First-principles data

| formula | symmetry | theory | remark | result | experiment |
|---|---|---|---|---|---|
| CsCrF3 | I4/mcm | r²SCAN+U | - | site magnetic moment (max.) 3.08 μ_B; saturation magnetization 0.00 T; energy by which FM order is favored over the best competing order -6 meV per magnetic atom | - |
| Mn6Co6BP5 | P-62m | r2SCAN | the magnetic order is undecided | site magnetic moment (max.) 3.14 μ_B; saturation magnetization 1.28 T; absolute DOS spin polarization at EF 54 %; energy by which FM order is favored over the best competing order 1 meV per magnetic atom | - |
| KCrF3 | I4/mcm | r²SCAN+U | - | site magnetic moment (max.) 3.10 μ_B; saturation magnetization 0.00 T | KCrF3 (monoclinic perovskite (I112/m), C2/m): ordered moment = 3.34 μB (for Cr, 10 K, neutron powder diffraction) |
| TlOsO3 | R-3 | vdW-DF-cx | - | site magnetic moment (max.) 0.68 μ_B; saturation magnetization 0.00 T; energy by which FM order is favored over the best competing order -20 meV per magnetic atom | - |
| double perovskite LiLa2RuO6 | - | r2SCAN | - | site magnetic moment (max.) 1.55 μ_B; saturation magnetization 0.00 T; energy by which FM order is favored over the best competing order -17.9 meV per magnetic atom | ordered moment = 2.2 μB (powder, for Ru, neutron diffraction) |
| CrTa2O6 | P21/c | r²SCAN+U | - | site magnetic moment (max.) 3.07 μ_B; saturation magnetization 0.00 T; energy by which FM order is favored over the best competing order -3 meV per magnetic atom | - |
| Cs5GdO4 | C2 | PBE | - | site magnetic moment (max.) 6.74 μ_B; saturation magnetization 0.27 T; energy by which FM order is favored over the best competing order 0.0 meV per magnetic atom | - |
| LiCd13Ti6Cl38 | R-3 | r²SCAN+U+rVV10 | the magnetic order is undecided | site magnetic moment (max.) 1.59 μ_B; saturation magnetization 0.10 T; absolute DOS spin polarization at EF 55 % | - |
| CuSe2Br6 | P-1 | r²SCAN+rVV10 | - | site magnetic moment (max.) 0.36 μ_B; saturation magnetization 0.00 T; energy by which FM order is favored over the best competing order -18 meV per magnetic atom | - |
| CdRuBr6 | P312 | r²SCAN+rVV10 | - | site magnetic moment (max.) 1.32 μ_B; saturation magnetization 0.00 T; energy by which FM order is favored over the best competing order -7.9 meV per magnetic atom | - |
| GdBi2AuO6 | P2/m | r2SCAN | - | site magnetic moment (max.) 6.90 μ_B; saturation magnetization 0.00 T; energy by which FM order is favored over the best competing order -1 meV per magnetic atom | - |
| Ba2MgIrO6 | Fm-3m | r2SCAN | - | site magnetic moment (max.) 1.10 μ_B; saturation magnetization 0.00 T | - |
| AgMnTe2 | P4/mmm | r²SCAN+rVV10 | the magnetic order is undecided | site magnetic moment (max.) 4.43 μ_B; saturation magnetization 0.00 T; absolute DOS spin polarization at EF 0.0 %; energy by which FM order is favored over the best competing order -3.4 meV per magnetic atom | - |
| CuNiCo3O8 | Cm | r²SCAN+U | - | site magnetic moment (max.) 1.07 μ_B; saturation magnetization 0.00 T; energy by which FM order is favored over the best competing order -14 meV per magnetic atom | - |
| manganese(II) molybdate | I41/a | HSE06 | - | site magnetic moment (max.) 4.40 μ_B; saturation magnetization 0.00 T; energy by which FM order is favored over the best competing order -6 meV per magnetic atom | - |
| NiMnO(PO4) | C2/c | r²SCAN+U | - | site magnetic moment (max.) 3.41 μ_B; saturation magnetization 0.27 T; energy by which FM order is favored over the best competing order -9.4 meV per magnetic atom | - |
| NbVF6 | P-1 | r²SCAN+U | - | site magnetic moment (max.) 2.20 μ_B; saturation magnetization 0.40 T; energy by which FM order is favored over the best competing order 2 meV per magnetic atom | - |
| ε-iron(III) oxyhydroxide | - | HSE06 | - | site magnetic moment (max.) 3.95 μ_B; saturation magnetization 0.00 T; energy by which FM order is favored over the best competing order -185 meV per magnetic atom | FeO(OH) (α (goethite), Pnma): ordered moment = 4 μB (for Fe); FeO(OH) (goethite, Pnma): saturation magnetisation = 0.0025 T (weak moment from uncompensated spins at vacancies) |
| TlNiPO4 | Pna21 | r²SCAN+U | - | site magnetic moment (max.) 1.69 μ_B; saturation magnetization 0.00 T; energy by which FM order is favored over the best competing order -5 meV per magnetic atom | - |
| CoFeVO4 | Imma | r2SCAN | - | site magnetic moment (max.) 3.53 μ_B; saturation magnetization 0.00 T; energy by which FM order is favored over the best competing order -206 meV per magnetic atom | - |
| CuMnOF2 | C2/m | r²SCAN+rVV10 | - | site magnetic moment (max.) 3.87 μ_B; saturation magnetization 0.00 T; energy by which FM order is favored over the best competing order -19 meV per magnetic atom | - |
| NiAuO2 | P63/mmc | r²SCAN+rVV10 | - | site magnetic moment (max.) 1.12 μ_B; saturation magnetization 0.26 T; absolute DOS spin polarization at EF 96 %; energy by which FM order is favored over the best competing order 4.1 meV per magnetic atom | - |
| Fe4Co9 | R-3m | PBE | - | site magnetic moment (max.) 2.85 μ_B; saturation magnetization 2.01 T; absolute DOS spin polarization at EF 74 %; energy by which FM order is favored over the best competing order 113 meV per magnetic atom | - |
| Sr5Mn2O9 | Cm | r²SCAN+U | - | site magnetic moment (max.) 2.54 μ_B; saturation magnetization 0.00 T; energy by which FM order is favored over the best competing order -9 meV per magnetic atom | - |